How well do first-principles methods describe tetragonal V5Si3?

Poisson's ratio
- calculated, r2SCAN meta-GGA: 0.24
- calculated, DFT (PBEsol): 0.241
- expt.: 0.271

Transverse speed of sound
- calculated, r2SCAN meta-GGA: 4.88 km/s
- calculated, DFT (PBEsol): 4.843 km/s
- expt.: 4.38 km/s (ultrasonic)

Longitudinal speed of sound
- calculated, DFT (PBEsol): 8.291 km/s
- calculated, r2SCAN meta-GGA: 8.35 km/s
- expt.: 7.82 km/s (by ultrasonic measurement)
- expt.: 7.818 km/s (ultrasonic)